Simulation summary

| Crystal | Symmetry | System | Method | Result | observed |
|---|---|---|---|---|---|
| In2B3P5 | Imm2 | - | HSE06 hybrid DFT | calculated VBM–CBM gap 0.00 eV | - |
| NbPt2 | Fd-3m | - | HSE06 hybrid DFT | calculated VBM–CBM gap 0.00 eV | - |
| perfluoroethylene (C2F4) | P21/c | - | DFT-LDA | calculated minimum direct energy gap 4.747 eV | - |
| CoAlGe | P4/nmm | +1% biaxial strain in the (110) plane | HSE06 hybrid DFT | lowest zone-center optical phonon frequency (negative if imaginary) 141.8 cm-1 | - |
| KTl2NbSe4 | I-42m | - | AM05 | heat of formation -0.71 eV atom⁻¹ | - |
| MnNiO2 | Cmmm | - | DFT (PBEsol) | density ρ 6.432 g/cm3; mean nearest-neighbour (NN) spacing 2.052 Å; a 6.020 Å; b lattice parameter 8.339 Å; unit-cell parameter c 2.996 Å; Mn-site bond length averaged over the 6 nearest neighbours 2.112 Å | - |
| strontium pyroniobate (Sr2Nb2O7) | C2/m | - | r2SCAN meta-GGA | volume 17.9 Å3/atom | Sr2Nb2O7 (Cmc21): volume = 13.58 Å³/atom (diffraction) |
| Cd3ZnO4 | Pm | - | PET-OMAD-S (machine-learned potential) | lowest zone-center optical phonon frequency (negative if imaginary) 42.85 cm-1 | - |
| TiSiC2 | P-4m2 | +2.4% uniaxial strain along [100], other dimensions held | SCAN | elastic strain energy 7.161 meV/atom; uniaxial stress (tension positive) 8.286 GPa | - |
| Y2AgCu3 | P4mm | - | PET-OMat-S (machine-learned potential) | elastic stiffness c44 21.05 GPa; Poisson's ratio (Voigt–Reuss–Hill average) 0.355; speed of sound (longitudinal, polycrystalline) 4.038 km s⁻¹; speed of sound (shear waves, polycrystal) 1.917 km s⁻¹; Debye temperature (elastic) 241.9 K | - |
| Cd6SeTe5 | P-4m2 | - | r2SCAN meta-GGA | reciprocal of the direction-averaged inverse hole effective mass 0.227 m0 | - |
| cadmium germanium diphosphide (CdGeP2) | P-4m2 | - | HSE06 hybrid DFT | calculated minimum direct energy gap 0.499 eV | CdGeP2 (chalcopyrite, I-42d): band gap = 1.72 eV |